Simulation summary

Within SevenNet-l3i5+D3(BJ) (machine-learned potential), Cs2TiI3Cl3 (Fmm2) is found to have an average volume per atom of 36.1 Å³ per atom.
Ca2MgO3 (#71) was studied in DFT (PBEsol), where its average volume per atom equals 12.2 Å³ per atom.
Within PET-MAD-S 1.6 (machine-learned potential), Cu2HgPbSe2Te2 (#5) (-1% axial strain in the [001] direction) is found to have an average volume per atom of 28.3 Å³ per atom.
Within PET-MAD-S 1.6 (machine-learned potential), ordered ScRu2Ga0.5In0.5 (#123) is found to have an average volume per atom of 15.6 Å³ per atom.
Within PET-OMat-S (machine-learned potential), Sr2PtZn (#11) is found to have an average volume per atom of 29.2 Å³ per atom.
Experiment gives NbNi3 (Pmmn) a volume of 12.44 Å³/atom (diffraction). D0a NbNi3 was studied in SG4, where its average volume per atom equals 11.9 Å³ per atom.
When NbS (P-6m2) is measured, the volume is 15.55 Å³/atom (diffraction). NbS (#187) was studied in HSE06 hybrid DFT, where its average volume per atom equals 15.2 Å³ per atom.
Be2Hf (P6/mmm) was studied in r2SCAN meta-GGA, where its average volume per atom equals 13.0 Å³ per atom.
Within MACE-MPA-0 (machine-learned potential), SrTi3O7 (P21/m) (-1% uniaxial strain along [100]) is found to have an average volume per atom of 12.6 Å³ per atom.
Within r2SCAN meta-GGA, TiNi6Ge (#123) is found to have an average volume per atom of 11.2 Å³ per atom.
Within r2SCAN meta-GGA, CuScSeTe (#160) (-1.5% axial strain in the [11-20] direction) is found to have an average volume per atom of 27.0 Å³ per atom.
Pb2Mg3SnS6 (#156) was studied in PET-OMat-S (machine-learned potential), where its average volume per atom equals 21.9 Å³ per atom.